First-principles data

defect stannite In$_{2}$HgTe$_{4}$, on the r2SCAN+rVV10 structure by G0W0@HSE06 → calculated smallest direct gap 1.46 eV [experimental value: band gap = 0.9 eV (defect stannite, single crystal, 300 K, direct, E perpendicular to c, electroreflectance)]
VPbO$_{3}$Cl (space group Pnma), on the r2SCAN+rVV10 structure by PBE0 → calculated smallest direct gap 4.04 eV [experimental value: band gap = 2.25 eV (powder, diffuse reflectance)]
AgIO$_{3}$ (space group Pca2$_{1}$) by HSE06, corrected for spin-orbit coupling → calculated smallest direct gap 4.06 eV [experimental value: band gap = 3.4 eV (approximate value)]
K$_{2}$SiO$_{3}$ (space group P2$_{1}$/c) by LAK → calculated smallest direct gap 4.34 eV